* Sc2O2Se (P-3m1): vdW-DF3-opt2 V/N 14.2 Å^3/atom
* AlB2-type HfB$_2$ (#191): PBEsol V/N 9.7 Å^3/atom [expt.: volume = 9.90 Å³/atom (diffraction)]
* Ga$_2$Ni$_2$YC (#123): MACE-MPA-0 (machine-learned potential) V/N 14.0 Å^3/atom
* In$_2$Ni$_3$Se$_2$ (#166), under 4 GPa: PBEsol V/N 15.9 Å^3/atom
* ZrScN (#187): PET-OMAD-S (machine-learned potential) V/N 15.5 Å^3/atom
* PtHf$_2$SSe$_5$ (#156), under 4 GPa: rVV10 V/N 22.1 Å^3/atom
* A-type La$_2$O$_3$, uniaxially strained by +1.5% along [1$\bar{1}$00]: r²SCAN V/N 16.5 Å^3/atom [expt.: unstrained La2O3 (Ia-3): volume = 18.62 Å³/atom (diffraction)]
* NbAs$_2$ (#12), under biaxial strain of +1% in the (001) plane: optPBE-vdW V/N 19.0 Å^3/atom [expt.: unstrained NbAs2 (C2/m): volume = 18.01 Å³/atom (295 K, diffraction)]
* ZrCu4Ga (F-43m): PBEsol V/N 13.5 Å^3/atom
* Ni$_3$Ba$_2$ (#164): HSE06 V/N 27.9 Å^3/atom
* ordered Mg$_{0.5}$Zn$_{0.5}$O (#115), under biaxial strain of +2% in the (001) plane: vdW-DF-C09 V/N 12.1 Å^3/atom
* Ta$_2$ZrN (#129): PET-MAD-S 1.6 (machine-learned potential) V/N 15.3 Å^3/atom
* In$_3$ScCd$_2$O$_8$ (#166): MACE-MPA-0+D3(BJ) (machine-learned potential) V/N 13.9 Å^3/atom
* ordered ZnGe$_{0.5}$Si$_{0.5}$N$_2$ (#82), under biaxial strain of -3% in the (001) plane: PBEsol V/N 10.4 Å^3/atom
* MoW$_4$Nb (#156): r²SCAN V/N 16.1 Å^3/atom
* AlGa$_3$N$_3$As (#6): r²SCAN V/N 13.5 Å^3/atom
* ordered Mg$_{0.25}$Hg$_{0.75}$S$_{0.5}$Te$_{0.5}$ (#38): SCAN+rVV10 V/N 29.0 Å^3/atom
* elpasolite Cs2NaYF6 (Fm-3m): r²SCAN V/N 18.3 Å^3/atom
* ScYCa$_4$Te$_6$ (#12): r²SCAN V/N 30.3 Å^3/atom
* ZnTe (P-3m1): r2SCAN+D3(BJ) V/N 28.1 Å^3/atom [expt.: ZnTe (F-43m): volume = 28.22 Å³/atom (diffraction)]
* Ir$_3$Ni (#221): PBEsol V/N 13.3 Å^3/atom
* CuPt (#59): r²SCAN V/N 13.6 Å^3/atom
* SnCuP$_2$ (#122): LDA V/N 20.2 Å^3/atom
* TiAg2In (P4mm): PBEsol V/N 17.6 Å^3/atom